According to r2SCAN, LiAlS2 [Pna21] has a volume of 19.9 Å³ per atom.

At the r2SCAN level, BaTiO3 [P41] (no spin) shows a bulk modulus of 115 GPa. Experiment gives BaTiO3 (P4mm) a bulk modulus of 156 GPa.

According to r2SCAN, M'-type ytterbium tantalate has a shear modulus of 76 GPa and a Young's modulus of 195 GPa.

At the r2SCANh level, TiAuGa [F-43m] shows a calculated least direct gap of 1.57 eV and a density of 9.51 g/cm³.

At the r2SCAN level, Ca2GaTaO6 [#148] shows a net magnetic moment of 0.00 μB per atom.

At the PBE level, RuSeS [#198] shows a formation energy of -0.47 eV per atom.

According to r2SCAN, Rb2LiVO4 [#36] has a density of 3.61 g/cm³, an energy above competing phases of -21 meV/atom and a cohesive energy of 4.83 eV/atom.

According to HSE06, K3YCl6 [#225] has a calculated least direct gap of 5.95 eV.

At the r2SCAN level, UTa4N4 [#87] shows a bulk modulus of 262 GPa.

According to r2SCAN+rVV10, RbCr2AsTe2 [#187] has a calculated least direct gap of 0.83 eV.

At the r2SCAN level, half-Heusler lithium zinc nitride shows a density of 4.98 g/cm³ and a cohesive energy of 3.00 eV/atom. In experiments on it, the density is 4.61 g/cm³ (antifluorite type).

According to PBEsol+DMFT at 600 K with a fixed double counting, paramagnetic, SrLuCuFeO5 [#99] (double counting: fixed, kelvin: 600) has a paramagnet's gap by DMFT of 0.0 eV, a paramagnet's largest lasting local moment along one axis by DMFT of 4.0 μB and a largest instantaneous local moment along one axis by DMFT of 4.09 μB.

At the r2SCAN+rVV10 level, CaMn2P2 [#164] shows a largest atomic moment of 3.82 μB, a magnetisation of 0.00 T and a lead of parallel spins over the best other order of -412.5 meV per magnetic atom. Measurements on CaMn2P2 (P-3m1) find an ordered moment of 4.2 μB (for Mn, give or take 0.5, at a low temperature, by neutron diffraction, on a single crystal).

According to PBE, Rb2HfF6 [P-3m1] has a density of 4.59 g/cm³, an energy above competing phases of -26 meV/atom and a cohesive energy of 5.08 eV/atom.

According to r2SCAN+rVV10, NiNbN2 [#12] (remark: the magnetic order is undecided) has a net magnetic moment of 0.25 μB per atom.

According to HSE06, LiBrO4 [#13] has a calculated least direct gap of 2.13 eV.

According to PBE, AgAuF9 [Cm] has a volume of 18.6 Å³ per atom.

According to r2SCAN+rVV10, K2AgF6 [I4/mmm] has a density of 3.68 g/cm³, an energy above competing phases of -43 meV/atom and a cohesive energy of 3.18 eV/atom.

According to PBEsol, Na3ThCl7 [#186] (compare: mixture) has a volume in PBEsol of 25.34 Å³ per atom and a formation energy in PBEsol of -2.003 eV per atom.

At the r2SCAN level, orthorhombic rhodium germanide (spin polarization neglected) shows a bulk modulus of 169 GPa.

According to r2SCAN+rVV10, Na2GeSe3 [#9] has a net magnetic moment of 0.00 μB per atom.

At the r2SCAN level, SrAs [#189] shows a bulk modulus of 43 GPa.

According to r2SCAN, NiV2N2 [#139] (spin polarization neglected) has a shear modulus of 128 GPa and a Young's modulus of 331 GPa.

According to r2SCAN+rVV10, CrOsBr8 [#5] has a formation energy of -0.51 eV per atom.

At the r2SCAN+rVV10 level, Bi3Te3Cl2F [#157] shows a volume of 32.1 Å³ per atom.

At the r2SCAN+D4 level, chlorotrifluorosilane (SiClF3) [#36] shows a density of 2.00 g/cm³ and an energy above competing phases of 23 meV/atom.

According to PBE, BaLa3O4Cl4 [#99] has a volume of 20.8 Å³ per atom.

According to HSEsol, MgS2 [Pnnm] has a calculated least direct gap of 2.99 eV and a density of 2.58 g/cm³.

At the PBE level, La2CBr2 [#72] shows a net magnetic moment of 0.00 μB per atom.

At the r2SCAN+rVV10 level, thallium hexafluorogermanate (Tl2GeF6) [#225] shows a volume of 16.5 Å³ per atom.

According to PBEsol+DMFT at 600 K with a fixed double counting, paramagnetic, CsNi2Te2 [#139] (double counting: fixed, kelvin: 600) has a paramagnet's gap by DMFT of 0.0 eV, a mass enhancement by DMFT of 1.7, an electronic heat capacity coefficient γ by DMFT, per formula unit of 27.3 mJ/(mol K²), a paramagnet's largest lasting local moment along one axis by DMFT of 0.2 μB and a largest instantaneous local moment along one axis by DMFT of 1.02 μB.

At the r2SCAN level, BiCdO2Br [Cmcm] shows a density of 7.40 g/cm³, an energy above competing phases of 21 meV/atom and a cohesive energy of 3.30 eV/atom.